When YSc$_2$GaN$_4$ (space group R3m, no. 160) is calculated with PET-MAD-S 1.6 (machine-learned potential), the bulk modulus K is 189 GPa.
When InGaO3 (space group R3c) (-1.5% biaxial strain in the (0001) plane) is calculated with PBEsol, the calculated bandgap is 1.8 eV. When unstrained InGaO3 (β-Ga2O3 type, C2/m) is measured, the band gap is 3.3 eV (approximate).
We ran PBE+D3(BJ) on TaSnSe$_4$ (space group P$\bar{3}$m1, no. 164) (remark: doubtful) and found that its density of states N(E) averaged over approximately E$_F$ ± 0.4 eV is 0.546 states/eV per atom.
When RuCoNi$_2$ (space group R$\bar{3}$m, no. 166) is calculated with PBEsol, the density of states N(E) averaged over approximately E$_F$ ± 0.2 eV is 1.376 states/eV per atom, the Fermi-surface average of v$_F$ is 2.843 10⁵ m/s, the spin polarization near the Fermi level is -33.79 %, the max. atomic spin moment m$_s$ is 1.681 μB, the directionally averaged bare plasma frequency is 6.295 eV and the ħω_p,ab is 6.895 eV.
When YSc2AlN4 (space group P1) is calculated with PET-OMat-S (machine-learned potential), the V/N is 12 Å3/atom.
We ran GFN1-xTB (tight binding) on gallium(III) phosphide (space group R$\bar{3}$m, no. 166) (-1% biaxial strain in the (11-20) plane) and found that its V/N is 23 Å3/atom. Experimentally, unstrained GaP (F-43m) has a volume of 20.24 Å³/atom (diffraction).
We ran LDA on LaIn$_3$ (space group Pm$\bar{3}$m, no. 221) (remark: doubtful) and found that its Fermi-surface average of v$_F$ is 5.951 10⁵ m/s.
When Zr$_2$WVO$_8$ (space group Cmmm, no. 65) is calculated with PBEsol, the V/N is 12 Å3/atom.
We ran PET-OMAD-S (machine-learned potential) on InGaAsSb (space group Pm) and found that its ΔE relative to the Pmm2 configuration is 5.538 meV per atom.
We ran SevenNet-l3i5 (machine-learned potential) on scandium orthoaluminate (space group Cm, no. 8) (-3.6% uniaxial strain along [001]) and found that its ΔE vs. the undeformed cell is 6.335 meV per atom and its axial stress under uniaxial loading (tensile positive) is -4.804 GPa.
When ZnSc2SiO6 (space group I4/m) is calculated with r2SCAN+D3(BJ) (remark: without LO-TO splitting), the ω$_{max}$(Γ) is 920 cm-1.
We ran PBEsol on ordered Sn$_{0.2}$Si$_{0.8}$C (space group P3m1, no. 156) and found that its ε$_s$ is 11.